Simulation summary

TASK run on ordered Sn0.5Ge0.5S0.25Te0.75 (R3m) finished: calculated minimum direct band gap = 1.029 eV
r2SCAN50 run on BeHgCdS3 (Imm2) finished: calculated minimum direct band gap = 4.424 eV
DFT-LDA run on K3TaTe4 (I-43m) finished: calculated minimum direct band gap = 1.056 eV
HSE06 hybrid DFT run on Mg2Cd2ZnSe5 (Imm2) finished: calculated minimum direct band gap = 2.366 eV
r2SCAN meta-GGA run on n = 2 Ruddlesden–Popper Sr3Ti2O7, -1.6% biaxial strain parallel to (001) finished: calculated minimum direct band gap = 2.691 eV
DFT (PBEsol) run on LaYO3 (Imma) finished: calculated minimum direct band gap = 3.783 eV
HISS run on AgScSe2 (I-42d) finished: calculated minimum direct band gap = 3.321 eV, hole effective mass (harmonic mean over directions) = 1.619 m_e
HSE06 hybrid DFT run on AlInSbBi (Pmm2), -1.6% biaxial strain parallel to (010) finished: calculated minimum direct band gap = 0.235 eV
MVS run on NaScGeBr3Cl3 (P1) finished: calculated minimum direct band gap = 3.073 eV
PBEsol+SOC run on Pb2AlTaO6 (Fm-3m), -3% biaxial strain parallel to (001) finished: calculated minimum direct band gap = 2.147 eV
r2SCANh run on ordered In0.2Ga0.8P0.4As0.6 (R3m), -1.2% biaxial strain parallel to (0001) finished: calculated minimum direct band gap = 1.665 eV, strain energy = 3.655 meV/atom, mean in-plane stress (negative in compression) = -2.194 GPa
HSE06 hybrid DFT run on Zn3MoN4 (Pmn21), -1% biaxial strain in the (001) plane finished: calculated minimum direct band gap = 3.558 eV
GW (G0W0 from PBE) run on YAlN2 (P3m1) finished: calculated minimum direct band gap = 3.411 eV
GLLB-SC run on SnPbGe4S2Te4 (Cm), (001)-plane biaxial strain: +3%, cell clamped out of plane finished: calculated minimum direct band gap = 1.222 eV
HSE06+D3 run on Mg2Al2Te4Se (P-3m1), under uniaxial strain of -1% in the [1-100] direction finished: calculated minimum direct band gap = 1.727 eV, strain energy = 0.610 meV/atom, applied uniaxial stress (σ > 0 for tension) = -0.647 GPa
optB88-vdW run on In2O3 (Pbcn), +1.5% uniaxial strain along [010], other dimensions held finished: calculated minimum direct band gap = 0.919 eV; vs lab value: unstrained In2O3 (cubic, Ia-3): band gap 2.8 eV (direct)
HSE06 hybrid DFT run on Y3Si2N3O4 (I-4m2), lattice parameters set to La3Si2N3O4 values finished: calculated minimum direct band gap = 3.272 eV
optB88-vdW run on CdIn2SnO6 (R-3) finished: calculated minimum direct band gap = 1.013 eV
LAK run on scheelite-type CaMoO4 (I41/a) finished: calculated minimum direct band gap = 3.861 eV; vs lab value: band gap 3.87 eV (powder, optical band gap)
TASK run on CdZn2SeTe2 (P3m1) finished: calculated minimum direct band gap = 1.414 eV
HSE06 hybrid DFT run on BaSbO3 (R-3) finished: calculated minimum direct band gap = 2.833 eV; vs lab value: BaSbO3 (breathing-distorted cubic perovskite, Fm-3m): smallest direct gap 2.54 eV (powder, 300 K, diffuse reflectance spectroscopy)
HSE12 run on Cd2HgSeTe2 (P3m1) finished: calculated minimum direct band gap = 0.951 eV
r2SCAN meta-GGA run on tetragonal AgInS2, applied [100]–[001] shear of +4.5% finished: calculated minimum direct band gap = 0.815 eV; vs lab value: unstrained AgInS2 (chalcopyrite, I-42d): band gap 1.9 eV
r2SCAN meta-GGA run on TiRhCuSn (F-43m) (remark: doubtful: the gap is so narrow that the bands may be crossed or inverted) finished: calculated minimum direct band gap = 1.099 eV
HSE06 hybrid DFT run on ordered Rb0.8K0.2H (R-3m), -2% biaxial strain parallel to (0001) finished: calculated minimum direct band gap = 3.974 eV
r2SCAN+D3(BJ) run on Sr3Lu2Ag2O5Se2 (I4/mmm) finished: calculated minimum direct band gap = 1.661 eV
DFT-LDA run on half-Heusler TiIrAs (F-43m), +1% biaxial strain parallel to (001) finished: calculated minimum direct band gap = 0.858 eV
HSE06 hybrid DFT run on Fr2NaScBr2Cl4 (I4/mmm), lattice parameters set to Fr2AgScBr2Cl4 values finished: calculated minimum direct band gap = 5.037 eV
HSE06+D3(BJ) run on WMoS3Se (P3m1), +3.6% uniaxial strain along [0001], other dimensions held finished: calculated minimum direct band gap = 1.455 eV
DD-r2SCANH run on vacancy-ordered double perovskite Cs2HfBr6 (Fm-3m) finished: calculated minimum direct band gap = 5.970 eV
GAM run on HfAs2O6F2 (P-3m1) finished: calculated minimum direct band gap = 3.953 eV
PBE0-1/3 run on LaYTa2O8 (C2) finished: calculated minimum direct band gap = 7.456 eV, Voigt–Reuss–Hill shear modulus = 72.86 GPa, VRH Young's modulus = 189.1 GPa, Poisson's ratio (Voigt–Reuss–Hill average) = 0.298, longitudinal wave velocity of the polycrystalline aggregate = 5.731 km/s, transverse elastic wave velocity in the polycrystal = 3.075 km/s